Volume, by material and method

Sc2Pt (Pnma). Calculations give 20.35 Å³/atom with r²SCAN, 20.54 Å³/atom with PBE and 20.22 Å³/atom with PET-MAD-S 1.6 (machine-learned potential). Experiment gives 20.24 Å³/atom (diffraction).

Lu2Ni3B6 (Cmmm). Calculations give 10.16 Å³/atom with PBE and 10.05 Å³/atom with r²SCAN. Experiment gives 10.29 Å³/atom (diffraction).

Cs4Ru2OCl10 (Pbca). Calculations give 29.11 Å³/atom with r2SCAN+rVV10. Measurements give 30.08 Å³/atom (293 K, diffraction).

C8H10N2O4 (P-1). Calculations give 8.5 Å³/atom with r2SCAN+rVV10. In the lab it is 8.93 Å³/atom (100 K, diffraction).